## VTe2 in P-6m2, -1% biaxial strain in the (0001) plane
LDA results
calculated electronic band gap: 0.00 eV

## La₂NiZn in Amm2, under an applied pressure of 3 GPa
r2SCAN results
calculated electronic band gap: 0.00 eV

## SnPb₃F₄Br₄ in Cm, +1.6% strain along [010], no Poisson relaxation
DD-RSH-CAM+SOC results
calculated electronic band gap: 3.49 eV

## chalcopyrite magnesium silicon diphosphide, applied [100]–[001] shear of +1.5%
DSH results
calculated electronic band gap: 2.19 eV
expt.: unstrained MgSiP2 (chalcopyrite, I-42d): band gap = 2.34 eV (UV-vis-NIR transmittance)

## bismuth oxyselenide (Bi₂O₂Se) in I4/mmm, -0.5% strain applied along the [100] axis
HSE06 results
calculated electronic band gap: 1.07 eV

## RuCo₃ in R3̄m
PBEsol results
calculated electronic band gap: 0.00 eV

## α-plumbous oxide in P4/nmm, (110)-plane biaxial strain: +3%
B3PW91 results
calculated electronic band gap: 2.60 eV
expt.: unstrained PbO (tetragonal, P4/nmm): band gap = 1.9 eV (indirect)

## zinc silicon nitride (ZnSiN₂) in R3̄m, +2.4% strain applied along the [0001] axis
mBJ results
calculated electronic band gap: 3.63 eV